DFT results

DFT-r2SCAN gives beta-SrCN₂ a cell volume per atom of 17.2 Å3/atom. Experimentally, it has a volume of 17.12 Å³/atom (293 K, diffraction).

DFT-r2SCAN predicts that Sn₄FeMn [I422] has a cell volume per atom of 20.1 Å3/atom.

r²SCAN+rVV10 gives monazite-type VPrO₄ a cell volume per atom of 13.4 Å3/atom.

r²SCAN0 predicts that Ca₂₆KO₂₇ [Fm3̄m] has a cell volume per atom of 13.8 Å3/atom.

r²SCANh gives MoBa₁₆Te₇O₄₀ [P1̄] a cell volume per atom of 15.8 Å3/atom.

DFT-HSE06 gives Ba₃CaCr₄P₈O₃₂ [C2] a cell volume per atom of 13.0 Å3/atom.

r²SCAN+rVV10 predicts that MnCu₂Te₃ [Pmmn] has a cell volume per atom of 24.3 Å3/atom.

DFT-r2SCAN gives ZnPt₂Hf [Pmmn] a cell volume per atom of 16.0 Å3/atom.

DFT-HSE06 predicts that Lu2O2(O2) [C2/m] has a cell volume per atom of 12.2 Å3/atom.

r²SCAN+rVV10 gives AlAuTi [P6₃/mmc] a cell volume per atom of 16.2 Å3/atom.

HSE06+D3 gives Pb23SnO24 [Amm2] a cell volume per atom of 19.0 Å3/atom.

DFT-r2SCAN gives Al₅Cu₅Sr₂ [Amm2] a cell volume per atom of 18.3 Å3/atom.